DFT results

- PbTiO3 (lead titanate) (R3m), under uniaxial strain of +2% in the [0001] direction: MACE-MPA-0 (machine-learned potential) volume per atom 13.2 Å³ per atom; vs observed: unstrained PbTiO3 (P4mm): volume 12.66 Å³/atom (90 K, diffraction)
- alpha-Ga2O3 (R-3c), +2.4% uniaxial strain along [0001]: PBE volume per atom 10.2 Å³ per atom; vs observed: unstrained Ga2O3 (C2/m): volume 10.44 Å³/atom (273 K, diffraction)
- WNb2Mo3Co7 (R3m): MACE-MPA-0 (machine-learned potential) volume per atom 13.1 Å³ per atom
- Ru5Rh (P-3m1), biaxially strained by -1.2% in the (0001) plane: PET-OMat-S (machine-learned potential) volume per atom 13.6 Å³ per atom
- SnGe (C2/m), biaxially strained by +0.75% in the (001) plane: GFN1-xTB (tight binding) volume per atom 20.0 Å³ per atom
- LaTaO4 (lanthanum tantalate) (C2/c): PBE volume per atom 14.1 Å³ per atom; vs observed: LaTaO4 (Cmc21): volume 13.63 Å³/atom (diffraction)
- AlB3Sb4 (Pmm2): r2SCAN+rVV10 volume per atom 25.5 Å³ per atom
- alpha-Ta2C (P-3m1): MACE-MPA-0 (machine-learned potential) volume per atom 13.8 Å³ per atom; vs observed: volume 13.77 Å³/atom (293 K, diffraction)
- simple cubic arsenic: PBEsol volume per atom 19.6 Å³ per atom; vs observed: As (R-3m): volume 21.53 Å³/atom (diffraction)
- SrCaPbTiO6 (I-4), biaxially strained by -1.5% in the (001) plane: PBEsol volume per atom 12.5 Å³ per atom
- CrO3 (chromium trioxide) (Ama2): PBE+D3(BJ) volume per atom 14.6 Å³ per atom; vs observed: volume 14.71 Å³/atom (diffraction)
- Pd3Ag3Ge2 (R-3m), pressurized to 4 GPa: MACE-MPA-0 (machine-learned potential) volume per atom 16.1 Å³ per atom
- zinc blende aluminum phosphide (F-43m), biaxially strained by +2.4% in the (110) plane: rSCAN volume per atom 21.2 Å³ per atom
- SiSn (P-3m1): GFN1-xTB (tight binding) volume per atom 26.4 Å³ per atom
- Co2Pd2GeSi3 (Pm): PET-OMat-S (machine-learned potential) volume per atom 13.7 Å³ per atom
- ZrSe2 (zirconium diselenide) (P42/nmc): AM05 volume per atom 23.3 Å³ per atom
- Sn3SeTe2 (P-3m1): WC volume per atom 29.3 Å³ per atom
- ScInO3 (R3c), pressurized to 6 GPa: PBEsol volume per atom 11.8 Å³ per atom
- LaBaAlTiO6 (F-43m): PBE volume per atom 12.0 Å³ per atom
- CdPdO2 (Pmna): SevenNet-0 (machine-learned potential) volume per atom 14.6 Å³ per atom
- Cd2HgS3 (I-4m2), biaxially strained by -2% in the (001) plane: PBEsol volume per atom 24.8 Å³ per atom
- L12 MnPd3 (Pm-3m): PBE volume per atom 15.1 Å³ per atom; vs observed: MnPd3 (I4/mmm): volume 14.83 Å³/atom (diffraction)
- GeSiP2O (Cc): SevenNet-l3i5 (machine-learned potential) volume per atom 18.3 Å³ per atom
- InGa5N5Sb (P3m1): MACE-MPA-0 (machine-learned potential) volume per atom 15.2 Å³ per atom